First-principles data

Compound  Space group  Case  Method  Remark  Result  measured
MnPt2  C2/m  -  r2SCAN meta-GGA  -  mean atomic volume 15.0 Å3/atom  -
gamma′-Co4N  -  +2.25% (001) biaxial strain, out-of-plane dimension fixed  PBEsol+DMFT  -  max. long-lived d moment (PM state) 1.779 μ_B; max. instantaneous d moment 1.939 μ_B  -
HfNb3Pt4Si4  Pm  -  PET-OMat-S (machine-learned potential)  -  mean atomic volume 15.6 Å3/atom  -
CoMnYGe2  I-4m2, No. 119  -  MACE-MPA-0 (machine-learned potential)  -  ΔEf -0.55 eV/atom  -
stannite-type ZnCu2GeSe4  -  -  vdW-DF3-opt2  -  calculated band gap Eg 0.00 eV  ZnCu2GeSe4 (I-4): band gap = 1.38 eV (powder, diffuse reflectance)
Al5Cu2NiCoRu  Amm2, No. 38  -1.2% uniaxial strain parallel to [001]  DFT (PBEsol)  -  lattice parameter a 2.996 Å; b lattice parameter 4.071 Å; cell length c 20.17 Å; calculated density 6.488 g/cm3; average nearest-neighbor distance 2.493 Å; d_min(Co–first shell) 2.434 Å  -
ZnAg2SiTe4  I-4, No. 82  -  HSE06 hybrid DFT  -  ΔEf -0.30 eV/atom  -
C8H8Br4  P21/c  at 0.5 GPa  rVV10  -  lowest optical-branch frequency at the BZ center (negative for an imaginary mode) 31.32 cm⁻¹  -
Zn5CoZr  P4/mmm, No. 123  biaxially strained by -1.6% in the (001) plane  SCAN+rVV10  -  calculated band gap Eg 0.00 eV  -
NaCl-type KBr  -  +1.5% uniaxial strain parallel to [111]  DFT (PBEsol)  without LO-TO splitting  maximum zone-center phonon frequency (no LO-TO splitting) 112 cm⁻¹  KBr (Fm-3m): highest zone-centre phonon = 115 cm⁻¹ (film, far-infrared transmission)
VSeTe  P-3m1, No. 164  fixed MoSeTe cell  rev-vdW-DF2  -  net magnetic moment μ 0.30 μB per atom  -
Rh2CrCa  P4/mmm, No. 123  under 9 GPa pressure  OFR2  -  D(E) averaged from about 0.2 eV below to about 0.2 eV above EF 0.620 states/eV per atom; Fermi velocity averaged over the Fermi surface 3.856 10⁵ m/s; spin polarisation of the electronic states near the Fermi level 29.52 %; largest local magnetic moment (spin contribution) 2.089 μ_B  -
In2CdSiO6  R3, No. 146  -  evGW0@r²SCAN  -  calculated band gap Eg 2.90 eV  -
tetragonal GeS2  I-42d, No. 122  -  WC  -  elastic tensor component C33 46.95 GPa; elastic tensor component C44 29.60 GPa; ν_VRH 0.215; isotropic aggregate VP 3.639 km s⁻¹; transverse wave speed cT in a polycrystalline solid 2.193 km s⁻¹; Debye temperature from elastic constants 253.2 K  GeS2 (amorphous): Debye temperature = 170 K (low-temperature limit)
MgC2  P42/mnm, No. 136  biaxially strained by +0.75% in the (110) plane  evGW@r²SCAN  -  calculated band gap Eg 5.29 eV  -
Pb4CdS2Se3  R3m  -  DFT (PBEsol)  -  orientationally averaged effective hole mass (harmonic average) 0.207 m₀  -
SrIn3  Pm-3m  -  DFT (PBEsol)  -  calculated density 6.626 g/cm3; average nearest-neighbor distance 3.370 Å; lattice parameter a 4.766 Å; average distance from the Sr site to its 12 nearest neighbors 3.370 Å  -
NpS  Pm-3m  -  r2SCAN meta-GGA  -  ΔEf -1.66 eV/atom  -
Hf5C4As  Immm, No. 71  -  GAM  -  D(E) averaged from about 0.2 eV below to about 0.2 eV above EF 0.195 states/eV per atom  -
Ta3Bi4  I4/mmm  -  MACE-MPA-0 (machine-learned potential)  -  mean atomic volume 26.7 Å3/atom  -
C10H8I2N2Pt  C2/c, No. 15  -  DFT (PBEsol)  -  calculated band gap Eg 1.51 eV  -
GaB4AsSb4  R3m, No. 160  -  HSE06 hybrid DFT  doubtful: it includes the strain energy of another functional's geometry  ΔEf 0.19 eV/atom  -
ScOF  Pmmn, No. 59  -  TASK  -  calculated band gap Eg 5.78 eV  -
ordered In0.625Ga0.25Al0.125N  P3m1, No. 156  shear strain of +2.25% between the [1-100] and [11-20] directions  HSE06 hybrid DFT  -  calculated band gap Eg 1.23 eV  -
SnAl4Co5  P4/mmm, No. 123  -  PET-OMat-S (machine-learned potential)  -  elastic tensor component C44 83.82 GPa; ν_VRH 0.294; isotropic aggregate VP 6.166 km s⁻¹; transverse wave speed cT in a polycrystalline solid 3.333 km s⁻¹; Debye temperature from elastic constants 478.8 K  -
ordered PbNb0.5Ta0.5O3  P4/mmm, No. 123  under 4 GPa pressure  r2SCAN meta-GGA  -  D(E) averaged from about 0.2 eV below to about 0.2 eV above EF 0.407 states/eV per atom  -
AgPdNb  I4mm, No. 107  -  WC  doubtful: the average over energy may be far from the value at the Fermi level itself, and can even change the other way  D(E) averaged from about 0.2 eV below to about 0.2 eV above EF 0.572 states/eV per atom  -
ordered BeS0.2Te0.8  Imm2, No. 44  -  PET-OMat-S+D3(BJ) (machine-learned potential)  -  mean atomic volume 20.0 Å3/atom  -
ordered Cs0.5K0.5InPb  P4mm, No. 99  -  HSE06 hybrid DFT  doubtful: it includes the strain energy of another functional's geometry  ΔEf -0.24 eV/atom  -
SnInO3  P-31m, No. 162  -  r²SCAN+D3(BJ)  -  effective mass of electrons 0.23 m₀  -
C12H10Cl2HgN2O4  P-1, No. 2  -  r²SCANh  -  calculated band gap Eg 3.47 eV  -
C20H17ClN2O4  P1, No. 1  under 8 GPa pressure  HSE06+D3  -  mean atomic volume 7.6 Å3/atom  C20H17ClN2O4 (P1) at ambient pressure: volume = 10.29 Å³/atom (296 K, diffraction)